compound, symmetry, functional, average volume per atom [Å³ per atom], observed
titanium telluride Ti5Te, P-62m, r2SCAN, 18, -
YCoAl intermetallic, Pnma, r2SCAN, 18, -
YbCsP2O7, P2_1/c, r2SCAN, 16, volume = 16.20 Å³/atom (diffraction)
CuSeO3, C2/m, r²SCAN+U+rVV10, 14, CuSeO3 (P-1): volume = 13.20 Å³/atom (diffraction)
calcium yttrium iridium germanide CaYIr2Ge4, Immm, r2SCAN, 19, -
C9H8ClCoN3O3, Cc, r²SCAN+rVV10, 11, -
molybdenum iron antimonide MoFeSb, F-43m, r2SCAN, 17, -
SrPd2Sn2 intermetallic, P4/nmm, r2SCAN, 23, -
strontium copper silicide Sr2Cu2Si, C2/c, r2SCAN, 23, -
Cu4EuBa2LiO8, Amm2, r2SCAN, 13, -
C8H10O8P2U, P2_1/c, r²SCAN+rVV10, 11, -
MgV3S6O24, P1, r²SCAN+U, 13, -
K3Mg2Cl6F, I4/mmm, r²SCAN+rVV10, 24, -
La5NiAg4 intermetallic, P4/mmm, r2SCAN, 26, -
lithium titanium molybdenum oxide Li4TiMoO6, C2, r²SCAN+U, 9, -
C20H14SSe, P-1, r²SCAN+rVV10, 10, -
CaScIn intermetallic, P6_3/mmc, r2SCAN, 27, -
NdPt, Pnma, r2SCAN, 24, NdPt (Cmcm): volume = 23.51 Å³/atom (diffraction)
cesium niobium sulfide Cs3Nb2S11, P2_1/c, r²SCAN+rVV10, 29, volume = 29.50 Å³/atom (diffraction)
PdCu6Au5 intermetallic, Immm, r2SCAN, 14, -
Ba4Se3S, Cmmm, r²SCAN+rVV10, 35, -
La6Bi3Sb2Se, C2/m, r²SCAN+rVV10, 34, -
barium magnesium vanadium fluoride BaMgVF7, P2_1/c, r²SCAN+U, 13, -
lithium plutonium fluoride Li2PuF6, P-31m, r2SCAN, 12, -